Simulation summary

Within SevenNet-l3i5 (machine-learned potential), Mg₃PdNi₈ (P4̄m2) (remark: without LO-TO splitting) is found to have a highest Γ-point phonon frequency of 346 1/cm.
In the lab, LiH (Fm-3m) shows a highest zone-centre phonon of 592 cm⁻¹ (zone-centre TO phonon). Within PBE+D3(BJ), LiH (Fm-3m) (remark: without LO-TO splitting) is found to have a highest Γ-point phonon frequency of 684 1/cm.